We ran MACE-MPA-0 (machine-learned potential) on Pb2ZrTiO6 (Pmm2) (+0.5% biaxial strain in the (100) plane) (remark: doubtful: it relaxed to a cell whose proportions differ from the given one's by over 8%) and found that its atomic volume is 14.8 Å³/atom.
When MoMnCa2Sb4 (P-4m2, #115) (at 6 GPa) is calculated with PBE (remark: doubtful), the unit-cell parameter a is 4.183 angstrom, the cell length c is 10.37 angstrom, the crystallographic density Dx is 6.571 g/cm³, the average nearest-neighbour interatomic distance is 2.876 angstrom and the ⟨d⟩ from the Mn site to its 8 NNs is 2.832 angstrom.
We ran r2SCAN on MoW2Si6 (C222, #21) and found that its atomic volume is 13.3 Å³/atom.
When Nb5TaAs2P4 (Imm2, #44) (-0.5% biaxial strain in the (001) plane) is calculated with SevenNet-l3i5 (machine-learned potential), the strain energy per atom is 0.886 meV atom⁻¹ and the ⟨σ∥⟩ (tension positive) is -1.694 GPa.
We ran PBEsol on Mn2Pt3Ni3 (P4mm) (+2% uniaxial strain along [100]) and found that its electronic density of states near the Fermi level (within about 0.2 eV) is 1.018 states/eV per atom, its DOS spin polarization near EF is 16.28 %, its maximum spin magnetic moment on a single atom is 3.425 μB, its strain energy per atom is 2.950 meV atom⁻¹ and its stress along the uniaxial loading direction (positive for tension) is 3.650 GPa.
When B20 RuSi (+0.75% biaxial strain in the (001) plane) is calculated with PBEsol, the lowest zone-center optical phonon frequency (negative if imaginary) is 161.3 cm⁻¹.
We ran LDA on MnFeNi6 (P4/mmm) and found that its net magnetization is 1.17 μB/atom.
When V4HfC3 (P63/mmc, #194) (+2% uniaxial strain along [0001], other dimensions held) is calculated with r2SCAN, the average nearest-neighbour interatomic distance is 2.158 angstrom, the shortest C nearest-neighbour distance is 2.006 angstrom and the distance from carbon to the furthest atom in its first coordination sphere is 2.104 angstrom.
When HfZrTi2O8 (Pmmm) (+1% biaxial strain in the (001) plane) is calculated with PBE, the atomic volume is 12.1 Å³/atom.
We ran PET-OMat-S (machine-learned potential) on Ta3Zr3Sb2 (Pmm2) and found that its B0 is 126 GPa.
We ran revPBE on VTaO4 (Cmmm, #65) (spins ferromagnetic) and found that its net magnetization is 0.33 μB/atom.
When Al2PAs (Ima2) is calculated with PBEsol, the me* is 0.30 m_e.
When Cd2ReDy4Li (R-3m, #166) is calculated with PBEsol, the atomic volume is 23.5 Å³/atom.
When HgCaAsI (Pmm2, #25) is calculated with PBE (remark: doubtful: it includes the strain energy of another functional's geometry), the formation energy is -0.72 eV per atom.
When AlAgPtNi (P4mm, #99) is calculated with PBE, the atomic volume is 14.5 Å³/atom.
When TiSi2O6 (C2, #5) is calculated with PBE, the calculated band gap Eg is 4.16 eV.
When LiF (Fm-3m, #225) is calculated with PBE+D3, the atomic volume is 8.1 Å³/atom. Measurements on it find a volume of 8.17 Å³/atom (diffraction).
When In2GaAl3N6 (Cm) (+4.5% shear strain between [100] and [010]) is calculated with PBE+D3, the calculated minimum direct band gap is 1.679 eV.
When ZrMoN2 (Pnnm) is calculated with SevenNet-l3i5 (machine-learned potential), the atomic volume is 11.3 Å³/atom.
We ran MS2 on WLa2MgO6 (R-3, #148) (+3.6% biaxial strain in the (11-20) plane) and found that its electronic density of states near the Fermi level (within about 0.2 eV) is 0.357 states/eV per atom.
When Pb5STe4 (I4/mmm) (at 2 GPa) is calculated with PBE, the calculated band gap Eg is 0.39 eV.
We ran PET-OMat-S (machine-learned potential) on CrZrSr2O6 (P4/mmm, #123) and found that its B0 is 153 GPa.
We ran HSE06 on Ge2Sc2S2Te3 (Cm) and found that its calculated band gap Eg is 1.31 eV.
When orthorhombic LaScO3 (Pnma) is calculated with PBEsol, the atomic volume is 13.1 Å³/atom. In the lab, LaScO3 (Pnma) shows a volume of 13.31 Å³/atom (diffraction).